Formula & Space group & experiment & Theory & Volume per atom [Å^3/atom] \\
\hline
alpha-Al2O3 & - & volume = 8.48 Å³/atom (diffraction) & DFT-r2SCAN & 8 \\
ordered Hf0.6Zr0.4N & Immm & - & DFT-PBEsol & 12 \\
ordered In0.75Al0.25N & Cm & - & SevenNet-l3i5 (machine-learned potential) & 15 \\
Ga2AlAs3 & Imm2 & - & PET-OMat-S (machine-learned potential) & 24 \\
Ga4P3N & P-43m & - & PET-OMAD-S (machine-learned potential) & 18 \\
GeO2 & P43212 & GeO2 (P42/mnm): volume = 9.26 Å³/atom (diffraction) & vdW-DF-cx & 14 \\
Rb2BrI & P4/mmm & - & DFT-PBEsol & 38 \\
TiSi & Fm-3m & - & SevenNet-0 (machine-learned potential) & 17 \\